crystal	symmetry	case	experimental value	theory	remark	result
B1 lithium chloride	-	-	-	DFT-PBE	doubtful	hole effective mass (harmonic mean over directions) 1.184 mₑ
Ti₄MoAl₃	Cm, #8	titanium-site niobium (next to 6 Al and 8 Ti), (100) biaxial strain ε_∥ = -3% (ordered-cell indexing), 12.5% Nb	-	DFT-PBEsol	-	density of states N(E) averaged over approximately E_F ± 0.4 eV 0.888 states/eV per atom
hcp Li	P63/mmc	-	a = 3.111 Å (β (A3, hcp), below 78 K)	DFT-PBEsol	-	length of lattice vector a 3.073 Å; length of lattice vector c 4.991 Å
In3Ga2AlAs6	P3m1	Ge substituting for As (site 6 of 6), 1 in 18	-	optB88-vdW	doubtful: it includes the strain energy of another functional's geometry	energy of substitution 1.33 eV
In₂GaP₃	I-4m2, #119	gallium-site magnesium, ε_biaxial = -1%, strain plane (001) in the ordered-cell basis, doping level 1/5	-	PW91	doubtful: it includes the strain energy of another functional's geometry	energy of substitution 0.47 eV
CdHgZn2S4	P3m1	(11-20) surface, 7.9 Å film	-	DFT-PBE	doubtful: it includes the strain energy of another functional's geometry	surface energy σ 0.29 J m-2
InAuCuSb	P3m1, #156	(11-20) face, d_slab = 4.3 Å	-	DFT-PBEsol	-	density of states N(E) averaged over approximately E_F ± 0.2 eV 0.685 states/eV per atom
Ge	Ia-3	(110) surface, 10.0 Å film, hydrogen-capped	-	PW91	doubtful	vacuum work function 4.32 eV
SrPbCl₄	-	slab model of the (11-20) surface, slab thickness ca. 8 Å, Miller indices {110} referred to the underlying cubic lattice	-	DFT-r2SCAN	-	conduction band minimum below the vacuum level 2.54 eV
TaMoN2	P-3m1	-	-	MS2	doubtful: it includes the strain energy of another functional's geometry	formation energy per atom -0.72 eV per atom
GaAlO₃	R32, #155	aluminum-site lead, substitution level 1/8	GaAlO3 (alloy, R-3c): band gap 6.45 eV (film, XPS energy-loss onset)	DFT-PBE	-	computed largest eigenvalue gap in the neighborhood of the Fermi level 1.655 eV; computed energy separation between the highest filled and lowest empty states 0.000 eV
MnCoPtNi	-	(110) film, about 8 Å thick (on the ordered crystal's own axes), with Fe for the outermost Mn	-	AM05	-	net magnetization 1.46 μB/atom
FeTeS	P2₁/c, #14	-	-	DFT-PBE	-	Voigt–Reuss–Hill shear modulus 70.07 GPa; E_VRH 173.7 GPa; Poisson's ratio (Hill) 0.239; polycrystalline longitudinal sound velocity 5.444 km/s; speed of sound (shear waves, polycrystal) 3.188 km/s; θ_D from elastic constants 406.9 K
Pb₃Cd₂Te₅	C2/m, #12	-	-	DFT-PBEsol	-	length of lattice vector a 14.64 Å; b 4.441 Å; length of lattice vector c 10.81 Å; angle β between the conventional lattice vectors a and c 118.9 deg
L12 Pd₃Au	Pm-3m, #221	-	-	DFT-PBEsol	-	Voigt–Reuss–Hill shear modulus 52.82 GPa; E_VRH 145.5 GPa; Poisson's ratio (Hill) 0.378; polycrystalline longitudinal sound velocity 4.350 km/s; speed of sound (shear waves, polycrystal) 1.929 km/s; θ_D from elastic constants 262.3 K
ordered RuGe₀.₂Si₀.₈	R-3m, #166	silicon-site aluminum (8-fold site), 25% Al doping	-	DFT-PBEsol	-	length of lattice vector a 4.138 Å; length of lattice vector c 25.62 Å; mean dopant-site bond length (CN = 8) 2.555 Å; change in average atomic volume 0.707 %